| compound | space group | system | method | remark | result | experiment |
|---|---|---|---|---|---|---|
| Cd2TiO4 | Fd-3m | - | r2SCAN meta-GGA | - | electronic dielectric permittivity εel (r2SCAN meta-GGA) 4.50 | - |
| La12Ag3InGe4S28 | P3 | (10-12) face | r2SCAN meta-GGA | perhaps lowered by a distortion | surface energy γ 0.60 J/m^2 | - |
| LaNi5In | P63/mmc | - | r2SCAN meta-GGA | - | bulk modulus 132 GPa | - |
| Cu2MgSnSe4 | I-4 | - | the study of doping limits (r2SCAN, against HSE06's band edges) | - | n-type Fermi-level pinning position below the conduction band edge 0.26 eV; p-type pinning energy relative to the VBM 0.24 eV; higher of the two doping limits, each measured into the gap from its band edge 0.26 eV | - |
| ZnAlAsS | R3m | neutral zinc-site vacancy (V_Zn) | r2SCAN+rVV10 | - | net moment change per monovacancy (ΔM_vac) 0.00 μ_B | - |
| Y6Se3S2 | R-3m | - | r2SCAN meta-GGA | - | ρ 5.22 g/cm^3; energy above the convex hull of competing phases 13 meV/atom; cohesive energy 5.39 eV/atom; DOS(EF) 0.44 per eV per atom | - |
| BaRh2Zn3 | Cmcm | - | r2SCAN+rVV10 | - | Wulff shape elongation 1.1; flatness of the Wulff construction 1.04; percentage of total facet area from the dominant form in the equilibrium morphology 26 %; weighted surface energy of the Wulff shape 1.24 J/m^2; formation energy ΔEf for a 5 nm crystallite -0.229 eV/atom; sphericity of the equilibrium crystal shape 0.96 | - |
| chalcopyrite ZnSiAs2 | I-42d | - | the study of doping limits (r2SCAN+rVV10, against HSE06's band edges) | - | n-type Fermi-level pinning position below the conduction band edge 0.38 eV; p-type pinning energy relative to the VBM -0.40 eV | - |
| lacunar spinel GaNb4S8 | - | (100) face | RPBE | - | hydrogen adsorption energy calculated with the RPBE functional 0.51 eV | - |
| Fe5Ir | Cmmm | - | r2SCAN meta-GGA | - | surface energy of the most stable facet and termination 2.46 J/m^2; work function ϕ of the energetically favoured termination of the easiest-to-form crystal face 4.92 eV | - |
| EuZnIn3 | I4mm | - | r2SCAN+rVV10 | - | G-modulus 31 GPa; Young's modulus of elasticity 77 GPa | - |
| GaBO3 (gallium orthoborate) | R-3c | - | r2SCAN meta-GGA | - | heat of formation -1.42 eV/atom | - |
| Gd7V8MoF48 | C2/m | - | r2SCAN+U | - | volume per atom 16.7 Å³/atom | - |
| ZrTa3N6 | P21/m | - | r2SCAN meta-GGA | - | heat of formation -1.36 eV/atom | - |
| NiTeO3 (nickel(II) tellurite) | Pnma | - | r2SCAN+U | - | largest atom-resolved magnetic moment 1.70 μ_B; magnetic polarization J 0.00 T; E(lowest non-FM order) − E(FM) -23.9 meV per magnetic atom | ordered moment = 1.88 μB (for Ni, along b, 2.5 K, neutron powder diffraction) |
| Sr2GdRuO6 | P21/c | (010) surface | r2SCAN meta-GGA | - | surface energy γ 1.24 J/m^2 | - |
| NbV2C2 | R-3m | - | r2SCAN meta-GGA | - | volume per atom 11.1 Å³/atom | - |
| Ag2CdZn3Ga2S8 | P1 | - | an optimally tuned hybrid with spin-orbit coupling | - | computed energy band gap 3.18 eV | - |
| Mn6AlSi | C2/m | (11-2) face | r2SCAN meta-GGA | - | surface energy γ 1.86 J/m^2 | - |
| Sb8Te9 | R-3m | - | r2SCAN+D4 | - | volume per atom 32.8 Å³/atom | volume = 31.85 Å³/atom (293 K, diffraction) |
| LaAl3Ge3 | P63/mmc | - | r2SCAN meta-GGA | - | ρ 4.50 g/cm^3; energy above the convex hull of competing phases 40 meV/atom; cohesive energy 4.12 eV/atom; DOS(EF) 0.09 per eV per atom | - |
| MgCdO2 | R-3m | - | r2SCANh | - | computed lowest direct bandgap 3.37 eV; ρ 6.32 g/cm^3; energy above the convex hull of competing phases 61 meV/atom | - |
| Pd5BiSe | P4/mmm | - | r2SCAN meta-GGA | - | volume per atom 17.5 Å³/atom | - |
| U2Ge3Si3 | Pmmm | - | r2SCAN meta-GGA | - | volume per atom 17.6 Å³/atom | - |